Simulation summary

[DFT-LDA] Ti3AlCN MAX phase (space group P-3m1, trigonal), point defect Va_{N}^×, 48-atom cell, from the pure elements (remark: doubtful: it includes the strain energy of another functional's geometry): formation energy = 4.96 eV
[TM] Ba5Mg4In4 (space group C2/m, monoclinic), (101) surface plane, 14.1 Å film: density of states within about 0.2 eV of the Fermi level = 0.900 states/eV per atom
[HSE03] B4P2AsSb (space group Cm, monoclinic), (010) surface plane, 5.0 Å film: theoretical band gap = 0.38 eV
[GGA-PBEsol] zincblende beryllium polonide (space group F-43m, cubic), (110) surface plane, 6.2 Å film: electron affinity = 4.17 eV
[AM05] La2AuGe (space group P4/mmm, tetragonal), point defect Pt_{Au}, 1 in 8: density of states within about 0.4 eV of the Fermi level = 0.793 states/eV per atom
[HSE] WAlO4 (space group P-3m1, trigonal): volume = 15.6 Å³/atom; vs experiment: WAlO4 (C2/m): volume 9.78 Å³/atom (diffraction)
[PBEsol+U] GeCu2O4 (space group Fddd, orthorhombic): largest spin moment on one atom = 0.694 μB; vs experiment: GeCu2O4 (I41/amd): ordered moment 0.89 μB (for Cu, 2 K, neutron powder diffraction)
[GGA-PBEsol] Ta2WMn (space group Pmma): bulk modulus = 257 GPa
[PET-OMat-S (machine-learned potential)] Fe6MnCo2 (space group R-3, rhombohedral): bulk modulus = 150 GPa
[GGA-PBEsol] LaCoAl (space group C2/m, monoclinic), (010) surface plane, 8.9 Å film: density of states within about 0.2 eV of the Fermi level = 0.909 states/eV per atom
[HSEsol] Ga3Al2N4P (space group Cm, monoclinic): theoretical widest gap near the Fermi level = 1.206 eV, theoretical gap between filled and empty levels = 1.206 eV
[GGA-PBEsol] Cu2ZnIn2SeS4 (space group Cm, monoclinic): shear modulus (Hill average) = 26.83 GPa, Young's modulus (Hill average) = 71.72 GPa, highest zone-centre vibration of the computed cell = 329.1 cm⁻¹, energy of mixing from Cu2ZnIn2Se5 and Cu2ZnIn2S5 in the Cm structure = 5.566 meV/atom, Poisson's ratio (Hill average) = 0.337, longitudinal speed of sound in a polycrystal = 4.687 km/s
[HSE] ZrPd14Bi (space group P4/mmm, tetragonal), point defect N_{i}^×, 32-atom cell: density of states within about 0.4 eV of the Fermi level = 0.483 states/eV per atom
[DFT-LDA] Ta3Mo, slab model of the (001) surface, about 11 Å thick ({332} on the underlying cubic axes): density of states within about 0.2 eV of the Fermi level = 0.905 states/eV per atom
[DFT-LDA] SrCd2Ge2 (space group I4/mmm, tetragonal): density of states within about 0.2 eV of the Fermi level = 0.405 states/eV per atom
[GGA-PBEsol] ordered Cs0.5K0.5ZnAs (space group P-3m1, trigonal): theoretical widest gap near the Fermi level = 0.376 eV, theoretical gap between filled and empty levels = 0.376 eV